Computed values

| formula | symmetry | case | method | remark | result | experimental value |
|---|---|---|---|---|---|---|
| trigonal mercury zinc sulfide (HgZnS2) | P3m1 | - | DFT (PBEsol) | - | effective mass of electrons 0.06 m₀ | - |
| hexagonal Li3Sb | P63/mmc | - | HSE06@PBE | - | computed energy band gap 1.0 eV | band gap 1.0 eV (hexagonal, n-type) |
| 3C-SiC | - | pressurized to 9 GPa | DFT (PBE) | - | volume per atom 10 Å^3/atom | SiC (F-43m) at ambient pressure: volume 10.35 Å³/atom (diffraction) |
| beta-AgI | - | - | optB88-vdW | - | computed minimum direct band gap 1.317 eV | band gap 2.8 eV |
| wurtzite AlN | P63mc | +2.4% uniaxial strain along [1-100] | DFT (PBEsol) | - | bulk elastic modulus 191 GPa | unstrained AlN (wurtzite, P63mc): bulk modulus 210 GPa (300 K, adiabatic, derived from single-crystal stiffnesses) |
| MoAg | Pmma | - | PET-OMAD-S (machine-learned potential) | without LO-TO splitting | highest phonon wavenumber at q = 0 (without LO–TO splitting) 220 cm-1 | - |
| rock-salt MgS | Fm-3m | - | rev-vdW-DF2 | - | effective mass of electrons 0.34 m₀ | - |
| rhombohedral indium aluminum nitride (InAlN2) | R3m | - | DFT (PBE) | - | directionally averaged hole effective mass (harmonic mean) 0.346 m₀ | - |
| tetragonal lanthanum silver antimonide (LaAgSb2) | P4/nmm | - | DFT (PBEsol) | - | lattice parameter along the a axis 4.378 Å; c-axis length 10.65 Å; mass per unit volume 7.981 g/cc; avg. NN distance rNN 3.004 Å | a = 4.391, c = 10.848 Å (tetragonal ZrCuSi2-type, powder XRD) |
| rhombohedral LiAsH6 | R-3 | - | DFT-LDA | without LO-TO splitting | highest phonon wavenumber at q = 0 (without LO–TO splitting) 1719 cm-1 | - |
| B11 TiAu | P4/nmm | - | DFT (PBEsol) | - | volume per atom 16 Å^3/atom | TiAu (Pm-3m): volume 17.23 Å³/atom (diffraction) |
| fluorite CaF2 | - | ε_biax = -1% in the (111) plane | PET-OMat-S (machine-learned potential) | - | strain energy 1.071 meV/atom; average in-plane normal stress (+ tensile, − compressive) -1.236 GPa | - |
| rock-salt ScAs | Fm-3m | pressurized to 2 GPa | PW91 | - | volume per atom 20 Å^3/atom | ScAs (Fm-3m) at ambient pressure: volume 20.39 Å³/atom (diffraction) |
| trigonal Pt-Cu-Al compound PtCuAl | P3m1 | - | EAM (force field) | doubtful: it relaxed to a cell whose proportions differ from the given one's by over 8%; without LO-TO splitting | highest phonon wavenumber at q = 0 (without LO–TO splitting) 281 cm-1 | - |
| NaCl-type YAs | - | ε_biax = -1.5% in the (001) plane | DFT (PBEsol) | - | mass per unit volume 5.882 g/cc; avg. NN distance rNN 2.831 Å; d_min(Y–first shell) 2.831 Å; longest Y–neighbour distance in the first coordination sphere 2.885 Å; out-of-plane strain normal to (001) 0.369 % | unstrained YAs (Fm-3m): density 5.59 g/cm³ (298 K) |
| tetragonal Ta-Rh-Al compound TaRhAl2 | P4/mmm | - | DFT (PBEsol) | - | volume per atom 15 Å^3/atom | - |